Computed values

Within r2SCAN+rVV10, Ba2SeS6 (P-1, triclinic) is found to have a modulus of rigidity (G) of 12.0 GPa, an elastic modulus of 31.7 GPa, a Poisson's ratio of 0.32, a theoretical density of 3.66 g cm⁻³, a bulk modulus of 29.2 GPa and an AU of 0.62.

FeSiO3 (Pbca) was studied in r2SCAN+U, where its modulus of rigidity (G) equals 54.1 GPa, its elastic modulus equals 136 GPa, its Poisson's ratio equals 0.26, its theoretical density equals 3.97 g cm⁻³, its bulk modulus equals 90.2 GPa and its AU equals 0.28. Experimentally, it has a shear modulus of 52 GPa (ferrosilite, 298 K, Voigt-Reuss-Hill average), a Poisson's ratio of 0.28 (295 K, Voigt-Reuss-Hill average of measured elastic constants), a density of 3.9 g/cm³ (ferrosilite (orthorhombic)) and a bulk modulus of 100 GPa (orthoferrosilite).

NiRh4 (I4/m) was studied in r2SCAN meta-GGA, where its modulus of rigidity (G) equals 134 GPa, its elastic modulus equals 343 GPa, its Poisson's ratio equals 0.28, its theoretical density equals 11.8 g cm⁻³, its bulk modulus equals 259 GPa and its AU equals 0.40.

Within r2SCAN meta-GGA, intermetallic La6CoRh2Pd (R3, rhombohedral) is found to have a modulus of rigidity (G) of 13.2 GPa, an elastic modulus of 35.8 GPa, a Poisson's ratio of 0.36, a theoretical density of 6.85 g cm⁻³, a bulk modulus of 41.9 GPa and an AU of 0.36.

the barium manganese oxide Ba4Mn3O10 (Cmce, orthorhombic) was studied in r2SCAN+U, where its modulus of rigidity (G) equals 56.6 GPa, its elastic modulus equals 145 GPa, its Poisson's ratio equals 0.28, its theoretical density equals 6.08 g cm⁻³, its bulk modulus equals 110 GPa and its AU equals 0.08.

Within r2SCAN meta-GGA, intermetallic NbRu2Ir (P4/mmm, tetragonal) is found to have a modulus of rigidity (G) of 157 GPa, an elastic modulus of 402 GPa, a Poisson's ratio of 0.28, a theoretical density of 13.9 g cm⁻³, a bulk modulus of 306 GPa and an AU of 0.85.

intermetallic Ba17Sr12 (R3m, rhombohedral) was studied in r2SCAN meta-GGA, where its modulus of rigidity (G) equals 4.2 GPa, its elastic modulus equals 10.9 GPa, its Poisson's ratio equals 0.31, its theoretical density equals 2.99 g cm⁻³, its bulk modulus equals 9.4 GPa and its AU equals 0.57.

the lutetium bismuth oxide LuBiO2 (R-3m, rhombohedral) was studied in r2SCAN meta-GGA, where its modulus of rigidity (G) equals 45.0 GPa, its elastic modulus equals 120 GPa, its Poisson's ratio equals 0.33, its theoretical density equals 9.86 g cm⁻³, its bulk modulus equals 121 GPa and its AU equals 2.4.

intermetallic LaYMg17 (R3m, rhombohedral) was studied in r2SCAN meta-GGA, where its modulus of rigidity (G) equals 31.4 GPa, its elastic modulus equals 74.9 GPa, its Poisson's ratio equals 0.19, its theoretical density equals 2.30 g cm⁻³, its bulk modulus equals 40.6 GPa and its AU equals 0.03.

the barium chromium oxide Ba2CrO4 (P2_1/c, monoclinic) was studied in r2SCAN+U, where its modulus of rigidity (G) equals 29.3 GPa, its elastic modulus equals 76.7 GPa, its Poisson's ratio equals 0.31, its theoretical density equals 5.44 g cm⁻³, its bulk modulus equals 61.7 GPa and its AU equals 1.3.

Within r2SCAN meta-GGA, GdOs2CP (Cmcm, orthorhombic) is found to have a modulus of rigidity (G) of 81.8 GPa, an elastic modulus of 219 GPa, a Poisson's ratio of 0.34, a theoretical density of 12.9 g cm⁻³, a bulk modulus of 223 GPa and an AU of 0.44.

Hf2ZrN (Cmmm) was studied in r2SCAN meta-GGA, where its modulus of rigidity (G) equals 80.9 GPa, its elastic modulus equals 204 GPa, its Poisson's ratio equals 0.26, its theoretical density equals 10.9 g cm⁻³, its bulk modulus equals 143 GPa and its AU equals 1.0.